Simulation summary

wurtzite InSb / PBE / bulk modulus B 37 GPa [observed: InSb (zincblende, F-43m): bulk modulus = 46.5 GPa (ultrasonic)]
B2 NiSi (space group Pm-3m) / r2SCAN / bulk modulus B 195 GPa [observed: NiSi (Pnma): bulk modulus = 165 GPa (powder, 300 K, synchrotron X-ray diffraction in a diamond anvil cell)]